DFT results

* Ga2SeS [P2/m]: r2SCAN+rVV10 modulus of rigidity (G) 18 GPa, tensile modulus 44 GPa
* Cu6KNaS4 [#164], (0001) facet: r2SCAN+rVV10 (remark: may be polar) E_surf 0.6 J m-2
* CdCsLuSe3 [#63]: HSEsol ε(0) 12
* AlSi4C4N [Pmc21]: r2SCAN+rVV10 mass per unit volume 3.24 g/cm³, decomposition energy ΔEd (compound minus competing phases) 17 meV/atom, cohesive energy (E_coh) 6.44 eV per atom
* O6Pt2Sn [#162]: r2SCAN formation energy per atom -1.0 eV per atom
* RuGaAl [Fdd2]: HSE06 theoretical min. direct gap 1.61 eV
* Bi4Pb7Se13 [#12]: phonons at Γ and the response to a field (r2SCAN+rVV10) AMSET input static dielectric constant ε0 96.0, effective polar phonon energy 17 meV
* Ga2Sb4SiZn [#121], carriers: both: PBEsol, with HSE06's band energies (remark: not converged) electron mobility μe along the most favorable axis, from full electron–phonon matrix elements 4500 cm²/(V s), electron mobility perpendicular to the c axis in a tetragonal, trigonal or hexagonal crystal 4200 cm²/(V s), electron mobility along the c axis of a tetragonal, trigonal or hexagonal crystal 4500 cm²/(V s), μ(m*_DOS/m0)^(3/2) for electrons 600 cm²/(V s), electron momentum relaxation time 400 fs, ambipolar electron-hole mobility 1996 cm²/(V s)
* SrMgOTe [P3m1]: r2SCAN mass per unit volume 4.28 g/cm³, cohesive energy (E_coh) 4.24 eV per atom
* HfWCo [Imma]: a learned potential, quasi-harmonic to first order, on a structure that the potential relaxed and DFT didn't direction-averaged linear CTE at 300 K (MLIP) 6.6 ×10⁻⁶ K⁻¹, mean linear thermal expansion coefficient from 300 to 1000 K predicted by a machine-learning potential 6.9 ×10⁻⁶ K⁻¹, mean Grüneisen constant at 300 K using a machine-learned force field 1.58, thermal pressure coefficient at 300 K from a machine-learning potential 3.93 MPa/K, a-axis CTE at 300 K (MLIP) 5.7 ×10⁻⁶ K⁻¹, linear thermal expansion coefficient along the b axis at 300 K from a machine-learned potential 8.5 ×10⁻⁶ K⁻¹
* MoS2Se2W [#26]: r2SCAN+rVV10 mass per unit volume 7.19 g/cm³, decomposition energy ΔEd (compound minus competing phases) 21 meV/atom, cohesive energy (E_coh) 5.12 eV per atom
* Mg2O12S3Tl2 [#198]: HSE06, of the electrons alone, at long wavelengths optical refractive index 1.670, n_max − n_min 0.000
* Mg2CdZnSe4 [I-42m]: HSE06 theoretical min. direct gap 2.72 eV
* TlScSe2 [R-3m]: HSE06 theoretical band-gap energy 1.0 eV
* B2P2V4W [#64]: PBEsol formation energy per atom -0.7 eV per atom
* CsLaTe2 [#166], temperature: 600, bands: hse06, doping: 21: Boltzmann transport at a constant relaxation time (r2SCAN's bands fitted to HSE06's, with spin-orbit coupling) Seebeck coefficient at 600 K and a hole concentration of 10²¹ cm⁻³ in the constant relaxation time approximation 76 μV K⁻¹, conductivity effective mass m*c at 600 K for a hole concentration of 10²¹ cm⁻³ 1.47 mₑ, complexity factor Nv*K* for p-type doping of 10²¹ carriers/cm³ at 600 K 0.8, power factor S²σ at optimal hole doping at 600 K for a relaxation time of 10 fs 11.4 μW/(cm K²), peak thermoelectric power factor (PF) for holes along the most favourable axis at 600 K with a constant relaxation time of 10 fs 14.2 μW/(cm K²), p-type PF_best/PF_worst at 600 K and the optimal doping for the best axis 2.7
* KBaHfTaO6 [F-43m]: r2SCAN V/N 14 Å^3/atom
* BaBi2Li6Te [#160], temperature: 600, bands: hse06, carriers: electrons, doping: 19: AMSET without the carriers' screening of phonons (r2SCAN's bands fitted to HSE06's, with spin-orbit coupling) Seebeck coefficient calculated with AMSET at 600 K and an electron concentration of 10¹⁹ cm⁻³ -364 μV K⁻¹, n-type PF_max at 600 K calculated with AMSET 13.5 μW/(cm K²), maximum n-type power factor along the best axis at 600 K (AMSET) 19.8 μW/(cm K²), AMSET peak σS² along the most favourable axis divided by σS² along the least favourable axis at equal n-type doping and 600 K 13.2, maximum figure of merit zT under electron doping at 600 K using an assumed lattice thermal conductivity 0.52
* NbO4Y [#141]: HSE06 theoretical min. direct gap 5.77 eV, mass per unit volume 4.69 g/cm³, decomposition energy ΔEd (compound minus competing phases) 98 meV/atom [observed: NbO4Y (C2/c): band gap = 4.1 eV (powder, absorption edge and luminescence excitation); NbO4Y (β-fergusonite, C2/c): density = 5.57 g/cm³ (calculated from cell)]
* Cu6ZnGe2 [P-62m], (30-32) surface: r2SCAN E_surf 0.9 J m-2
* B2TaTi [#109]: r2SCAN B0 260 GPa
* CuBe2BS4 [Pnma], (001) surface: r2SCAN+rVV10 E_surf 0.6 J m-2
* Gd3O12SrTi4 [#6]: r2SCAN V/N 12 Å^3/atom
* CsCuNdTe3 [#63], (011) facet: r2SCAN+rVV10 E_surf 0.4 J m-2
* Bi2CCa6 [#225]: r2SCAN formation energy per atom -0.7 eV per atom
* CsLiBe2I6 [P1]: GW (G₀W₀@r2SCAN) theoretical band-gap energy 6.2 eV
* Sc3CdO [Pm-3m]: r2SCAN mass per unit volume 5.05 g/cm³, decomposition energy ΔEd (compound minus competing phases) -66 meV/atom, cohesive energy (E_coh) 4.72 eV per atom, DOS(EF) 0.45 per eV per atom
* Cs2GeO3 [#12]: r2SCAN modulus of rigidity (G) 9 GPa, tensile modulus 24 GPa
* C3Si [#216]: HSE06 theoretical band-gap energy 1.5 eV
* O7Ru2Tl2 [#227], (110) facet: r2SCAN E_surf 1.0 J m-2
* Al2CdO4 [#148]: r2SCAN orientationally averaged coefficient of linear thermal expansion αL at 300 K from fully quasiharmonic r²SCAN calculations 0.3 ×10⁻⁶ K⁻¹, absolute ratio of negative- to positive-Grüneisen mode contributions to thermal expansion at 300 K, calculated with r²SCAN 86 %
* Ba2Pd [#164]: r2SCAN, from the optical spectrum ωp,intra 2.38 eV